DFT results

When the (110) facet of Al₂GaP₃ (space group C222₁, #20) (10.4 Å thick film) is calculated with HSE06 hybrid DFT, the calculated minimum direct energy gap is 1.720 eV.
When Bi2Sb4Se4Te5 (space group Cm) is calculated with rVV10 (remark: doubtful: the gap is so narrow that the bands may be crossed or inverted), the calculated minimum direct energy gap is 0.121 eV.
When the (010) facet of Cd₃MgSSe₃ (space group Cm, #8) (8.5 Å thick film) is calculated with HSEsol, the calculated minimum direct energy gap is 2.713 eV.
When the (010) facet of ClCsHORb (space group Cm, #8) (10.8 Å thick film) is calculated with HSEsol, the calculated minimum direct energy gap is 3.250 eV.
When the (11-20) surface of Cs3K2AgSb2 (space group R-3m) (9.3 Å film) is calculated with HSE06 hybrid DFT, the calculated minimum direct energy gap is 0.626 eV.
We ran r2SCAN+rVV10 on a sheet of S₃SeSnZr (space group Cm, #8) (2-layer slab) and found that its calculated minimum direct energy gap is 1.110 eV.
When the (100) facet of Cd₂Mg₂S₅Zn (space group Imm2, #44) (8.0 Å thick film) is calculated with HSE06 hybrid DFT, the calculated minimum direct energy gap is 3.266 eV.
We ran HSE03 on the (010) surface of MgHgSe2 (space group Cm) (6.4 Å film) and found that its calculated minimum direct energy gap is 2.205 eV.
When CaSnSr (space group F-43m, #216) is calculated with HSEsol, the calculated minimum direct energy gap is 1.020 eV and the reciprocal of the direction-averaged inverse hole effective mass is 1.218 m0.
We ran HSE03+SOC on the (001) facet of CsLiPbSe₂ (space group C2/m, #12) (9.8 Å thick film) and found that its calculated minimum direct energy gap is 1.877 eV.
We ran r2SCAN meta-GGA on a sheet of Ga2SeS (space group R3m) (3 layers) and found that its calculated minimum direct energy gap is 2.013 eV.
We ran HSE12 on the (010) surface of Al2BAs3 (space group Imm2) (17.1 Å film) and found that its calculated minimum direct energy gap is 1.748 eV.
We ran rVV10 on a sheet of Ga₆SSe₅ (space group Cm, #8) (2-layer slab) and found that its calculated minimum direct energy gap is 1.200 eV.
We ran HSEsol on AsIn₃P₂ (space group C2, #5) and found that its calculated minimum direct energy gap is 0.907 eV.
We ran HISS+SOC on BaTiO₃ (barium titanium oxide) (space group C2/m, #12) and found that its calculated minimum direct energy gap is 6.233 eV. Experiment gives BaTiO3 (tetragonal, P4mm) a smallest direct gap of 3.05 eV (single crystal, 298 K, from k^2 extrapolation, optical absorption edge).
When the (100) facet of AsCuSe₂ (space group Pna2₁, #33) (3.8 Å thick film) is calculated with HSE06 hybrid DFT, the calculated minimum direct energy gap is 1.560 eV.
When the (11-20) facet of BaO₆PdSb (space group P312, #149) (10.5 Å thick film) is calculated with HSE06 hybrid DFT, the calculated minimum direct energy gap is 0.485 eV.
When the (110) facet of HgS₃Sn₂ (space group I4/mmm, #139) (11.5 Å thick film) is calculated with HSE06 hybrid DFT, the calculated minimum direct energy gap is 1.570 eV.
We ran DFT (PBEsol) on the (11-20) facet of CaHPZn (space group R-3m, #166) (4.0 Å thick film) and found that its calculated minimum direct energy gap is 1.856 eV.
We ran HSEsol on AsNaRb₂ (space group P6₃/mmc, #194) and found that its calculated minimum direct energy gap is 0.565 eV and its reciprocal of the direction-averaged inverse hole effective mass is 0.861 m0.
When the (11-20) facet of HgS₃SeZn₃ (space group R3m, #160) (9.8 Å thick film) is calculated with HSE06 hybrid DFT, the calculated minimum direct energy gap is 2.466 eV.
When the (101) facet of AlSb (aluminium antimonide) (space group P4₂/mnm, #136) (11.3 Å thick film) is calculated with r2SCAN+D3(BJ), the calculated minimum direct energy gap is 1.546 eV. When bulk AlSb (F-43m) is measured, the smallest direct gap is 2.22 eV (300 K).
We ran rVV10 on a sheet of Ge₂PtSe₂Te₂ (space group C2/m, #12) (2-layer slab) (remark: doubtful: the gap is so narrow that the bands may be crossed or inverted) and found that its calculated minimum direct energy gap is 0.080 eV.
When As₂B₅PSb₂ (space group Imm2, #44) is calculated with vdW-DF2, the calculated minimum direct energy gap is 0.710 eV.
When a sheet of Pt2SSe3 (space group Pm) (2 layers) is calculated with DFT-LDA, the calculated minimum direct energy gap is 0.859 eV.
When BiTaO₄ (bismuth orthotantalate) (space group Cm, #8) is calculated with HSE06 hybrid DFT, the calculated minimum direct energy gap is 4.809 eV. As measured, BiTaO4 (P-1) has a band gap of 2.77 eV (powder, UV-visible diffuse reflectance).
We ran HSE06 hybrid DFT on the (10-10) facet of Br₆LiRb₂Rh (space group P-3m1, #164) (6.3 Å thick film) and found that its calculated minimum direct energy gap is 3.107 eV.
We ran HSEsol on the (100) facet of BaFLaS₂ (space group P4/nmm, #129) (6.3 Å thick film) and found that its calculated minimum direct energy gap is 1.176 eV.
We ran r2SCAN meta-GGA on a (001) film of CaO₂ (calcium dioxide) (~14 Å thick) and found that its calculated minimum direct energy gap is 2.630 eV.
We ran DFT-LDA on ZnSe (space group R3m) and found that its calculated minimum direct energy gap is 1.297 eV. Measurements on ZnSe (F-43m) find a band gap of 2.6 eV (0 K).
When the (001) facet of CoPSe (cobalt phosphoselenide) (space group P2₁3, #198) (11.0 Å thick film) is calculated with HSEsol, the calculated minimum direct energy gap is 0.984 eV.
We ran EV93 on the (010) facet of Al₂As₂GaSb (space group Imm2, #44) (12.4 Å thick film) and found that its calculated minimum direct energy gap is 1.426 eV.